According to PET-OMAD-S (machine-learned potential), Pb5SnS4Se2 in P-3m1 has a volume of 26.2 Å³/atom.
At the r2SCAN+rVV10 level, FeIrCu2 in P4mm (remark: not the ground state) shows a volume of 12.3 Å³/atom.
According to r2SCAN+D3(BJ)-ATM, KNaLiAlH₆ in F4̄3m, No. 216 has a mean electron mass of 0.51 m_e.
At the hybrid DFT (HSE06) level, In4Ga3P3As4 in R3m shows a calculated smallest direct gap of 0.688 eV and a hole mass (harmonic mean over directions) of 0.152 m_e.
At the r2SCAN+D3(BJ) level, In₂BiSbS₂ in Cm, No. 8 (under uniaxial strain of -3% in the [010] direction, other dimensions fixed) shows a lowest optical phonon at the zone centre (negative if imaginary) of 44.17 cm⁻¹.
At the PET-OMat-S (machine-learned potential) level, CdHgSSe in P3m1 shows a volume of 28.4 Å³/atom.
According to DFT (r2SCAN), Ag3Au3H4F2 in Cm has an energy of formation of -0.26 eV/atom.
At the rSCAN level, stannite Cu₂CdGeS₄ shows a calculated smallest direct gap of 0.747 eV. Experiment gives Cu2CdGeS4 (orthorhombic wurtzite-like, Pmn21) a band gap of 2.05 eV (quoted from earlier experiment).